When MoSSe in P$\bar{3}$m1 is calculated with PET-OMAD-S+D3(BJ) (machine-learned potential), the volume per atom is 17 Å^3/atom.
We ran EAM (force field) on PtCo5Al2 in R-3m and found that its stiffness matrix element C44 is 46.51 GPa, its Voigt-Reuss-Hill Poisson ratio ν$_{VRH}$ is 0.369, its isotropic aggregate V$_P$ is 5.293 km/s, its shear sound speed (polycrystalline) is 2.414 km/s and its Debye characteristic temperature from elastic data is 351.1 K.
When the chromium molybdenum nitride CrMoN$_2$ in P$\bar{3}$m1 is calculated with MACE-MPA-0 (machine-learned potential) (remark: without LO-TO splitting), the highest-frequency Γ mode without LO–TO splitting is 593 cm-1.
We ran LDA on the lithium cadmium chloride Li$_6$CdCl$_8$ in Fm$\bar{3}$m (remark: doubtful: it includes the strain energy of another functional's geometry) and found that its formation enthalpy is -1.8 eV per atom.
We ran r2SCAN+SOC on Si$_2$GeC in P3m1 and found that its formation enthalpy is 0.3 eV per atom.
When purple plague (gold dialuminide) (+1% uniaxial strain along [111]) is calculated with EAM (force field) (remark: without LO-TO splitting), the highest-frequency Γ mode without LO–TO splitting is 200 cm-1.
When ZrPt$_3$Si$_3$Ge in Pm (-1% biaxial strain in the (001) plane) is calculated with LAK, the N(E) within ~0.2 eV of E$_F$ is 0.428 states/eV per atom.
When the barium calcium zirconium oxide BaCaZr$_2$O$_6$ in Cmmm is calculated with PBEsol, the formation enthalpy is -3.4 eV per atom.
Experiment gives unstrained MnBi (NiAs type, P63/mmc) a = 4.26, c = 6.08 Å and a density of 9040 kg/m³. When manganese bismuthide in P6$_3$/mmc (-2.25% biaxial strain in the (11-20) plane) is calculated with LDA, the a-axis length is 4.084 Å, the c is 5.379 Å, the crystallographic density D$_x$ is 11.06 g/cc, the mean NN distance is 2.706 Å, the shortest Mn–neighbor distance in the first coordination shell is 2.689 Å and the maximum first-shell Mn–neighbour separation r$_{max}$ is 2.742 Å.
We ran r²SCAN on intermetallic Pt$_6$AgIn in P4/mmm and found that its formation enthalpy is -0.2 eV per atom.
When ordered Zr$_{0.5}$Ti$_{0.5}$Se$_2$ in I$\bar{4}$m2 (+3% biaxial strain in the (001) plane) is calculated with LDA, the E(ε) − E(0) is 23.63 meV per atom and the half-trace of the in-plane stress tensor (compression negative) is 5.316 GPa.
We ran PW91 on Li2NiIn in F-43m and found that its min. optical phonon freq. at Γ (imag. as negative) is 155.0 cm-1.
We ran PBEsol on NaCl-type lanthanum monotelluride (-0.75% biaxial strain in the (110) plane) and found that its N(E) within ~0.2 eV of E$_F$ is 0.670 states/eV per atom, its mean Fermi velocity ⟨v$_F$⟩ is 6.597 10⁵ m/s, its E(ε) − E(0) is 1.128 meV per atom and its half-trace of the in-plane stress tensor (compression negative) is -0.737 GPa.
In experiments on MgSiN2 (Pna21), a = 5.282, b = 6.459, c = 4.986 Å (293 K, powder XRD, on the paper's own axes). In experiments on unstrained MgSiN2 (Pna21), the density is 3140 kg/m³ (ceramic, 300 K). When beta-NaFeO2-type magnesium silicon nitride (+3% biaxial strain in the (010) plane) is calculated with PBEsol, the a-axis length is 5.435 Å, the length of lattice vector b is 6.320 Å, the c is 5.144 Å, the crystallographic density D$_x$ is 3.023 g/cc, the mean NN distance is 1.840 Å and the shortest Mg–neighbor distance in the first coordination shell is 2.085 Å.
When Na$_4$H$_3$F in Pm$\bar{3}$m (-1% uniaxial strain along [110]) is calculated with rev-vdW-DF2, the E(ε) − E(0) is 0.241 meV per atom and the uniaxial stress (tension positive) is -0.567 GPa.
When the scandium indium gallium nitride Sc$_3$InGaN$_5$ in I4mm (-1% uniaxial strain along [001]) is calculated with r²SCAN, the computed minimum direct energy gap is 0.875 eV.